{"compound": "Ga3N2", "space_group": "#6", "method": "DFT-r2SCAN", "mean atomic volume [Å³ per atom]": 12.7}
{"compound": "BiZn2RhO5", "space_group": "#63", "method": "r²SCAN+rVV10", "mean atomic volume [Å³ per atom]": 12.2}
{"compound": "K3LiSiO4", "space_group": "P21/c", "method": "DFT-r2SCAN", "mean atomic volume [Å³ per atom]": 15.2, "observed": "volume 15.41 Å³/atom (diffraction)"}
{"compound": "BaGa2MoS6", "space_group": "#2", "method": "DFT-r2SCAN", "mean atomic volume [Å³ per atom]": 24.8}
{"compound": "SrV2O4Se2", "space_group": "C2/m", "method": "DFT-r2SCAN", "mean atomic volume [Å³ per atom]": 17.8}
{"compound": "TiW2O7", "space_group": "P-1", "method": "r²SCAN+U+rVV10", "mean atomic volume [Å³ per atom]": 11.2}
{"compound": "Pd5C3Bi", "space_group": "C2", "method": "r²SCAN+rVV10", "mean atomic volume [Å³ per atom]": 13.9}
{"compound": "BeScON", "space_group": "#156", "method": "DFT-r2SCAN", "mean atomic volume [Å³ per atom]": 9.6}
{"compound": "BaCuGaP2", "space_group": "#26", "method": "DFT-r2SCAN", "mean atomic volume [Å³ per atom]": 20.4}
{"compound": "CrGeO3(OH)", "space_group": "#4", "method": "DFT-r2SCAN", "mean atomic volume [Å³ per atom]": 8.5}
{"compound": "ScRhSn2", "space_group": "#64", "system": "NSP calculation", "method": "DFT-r2SCAN", "mean atomic volume [Å³ per atom]": 21.9}
{"compound": "Cu2RhTiO6", "space_group": "#34", "method": "DFT-r2SCAN", "mean atomic volume [Å³ per atom]": 9.9}